DFT results

crystal; symmetry; system; method; remark; result; lab value
rock-salt BaO; Fm-3m; -; BLYP; without LO-TO splitting; top zone-centre optical mode 78 cm⁻¹; highest zone-centre phonon = 146 cm⁻¹ (infrared TO mode)
millerite (NiS); R3m; -; LAK; -; enthalpy of formation -0.5 eV per atom; formation enthalpy = -82 kJ/mol (millerite, 298.15 K)
tetragonal CsAuCl3 perovskite; I4/mmm; -; revTPSS; -; volume per atom 31 Å3/atom; volume = 30.49 Å³/atom (diffraction)
NbAu2; P6/mmm; -; vdW-DF-cx; -; enthalpy of formation -0.2 eV per atom; -
monoclinic As2K3S8Sm; C2/c; -; DFT (PBEsol); -; "unit cell dimension a 10.328 Å; c 8.887 Å; beta 117.50 deg"; -
Heusler Pd2HfAl; Fm-3m; -; SCAN; -; enthalpy of formation -0.9 eV per atom; -
Pd3Pb; Pm-3m; -; DFT (PBEsol); -; enthalpy of formation -0.3 eV per atom; formation enthalpy = -118 kJ/mol (give or take 0.032, by direct synthesis calorimetry)
vacancy-ordered double perovskite Cs2SnBr6; Fm-3m; on the r2SCAN+rVV10 structure; r²SCAN0; -; theoretical band gap 3.3 eV; -
beta-NaFeO2-type lithium gallium diselenide; -; -; PBE0; -; theoretical band gap 3.9 eV; band gap = 3.57 eV
triclinic Cs2In2O16Te6; P-1; -; r²SCANh; -; enthalpy of formation -1.4 eV per atom; -
cubic CMgNi3; Pm-3m; -; r²SCAN+D3; -; net spin moment 0.1 Bohr magnetons per atom; -
trigonal Li2ZrF6 (dilithium hexafluorozirconate); P-31m; -; LAK; without LO-TO splitting; top zone-centre optical mode 575 cm⁻¹; -
orthorhombic S3TaTl; Pnma; -; DFT (PBEsol); -; volume per atom 22 Å3/atom; volume = 22.97 Å³/atom (diffraction)
monoclinic B3Ba6BiS12; P2_1/c; -; BLYP; it relaxed far from the starting structure; volume per atom 29 Å3/atom; volume = 25.68 Å³/atom (293 K, diffraction)
orthorhombic LiGaS2 (lithium gallium disulfide); Pna2_1; at the r2SCAN geometry; evGW0; -; theoretical band gap 5.1 eV; band gap = 4.15 eV (orthorhombic Pna21, single crystal, optical absorption)
cubic Laves phase V2Zr; -; -; DFT (PBEsol); -; "vL 5.02 km/s; transverse elastic wave velocity 1.39 km/s; Debye temperature 187 K"; Debye temperature = 219 K (Laves phase, calorimetric)
cubic Er3Al5O12 (erbium aluminium garnet); Ia-3d; -; RPBE; 4f levels left out; theoretical band gap 4.9 eV; -
monoclinic Sb2O5 (antimonic oxide); C2/c; -; revPBE; -; enthalpy of formation -1.0 eV per atom; formation enthalpy = -230 kcal/mol, or -1.425 eV/atom (291 K)
spinel cobalt(II,III) sulfide; -; -; revPBE; -; volume per atom 15 Å3/atom; volume = 14.91 Å³/atom (diffraction)
tetragonal Ag3CuS2; I4_1/amd; -; r²SCANh; -; enthalpy of formation -0.2 eV per atom; -
Na7Co2O6; C2/c; -; r²SCANh; in its own antiferromagnetic order; net spin moment 0.0 Bohr magnetons per atom; -
rocksalt vanadium(II) oxide; Fm-3m; -; DFT-LDA; in its own antiferromagnetic order; net spin moment 0.0 Bohr magnetons per atom; -
skutterudite CeOs4P12; -; -; B3LYP; -; theoretical band gap 0.3 eV; optical gap = 0.3 eV (filled skutterudite, optical)
HgCdSBr; Cmmm; -; revPBE+D3; -; "unit cell dimension a 9.373 Å; b-axis length 16.335 Å; c 5.519 Å"; -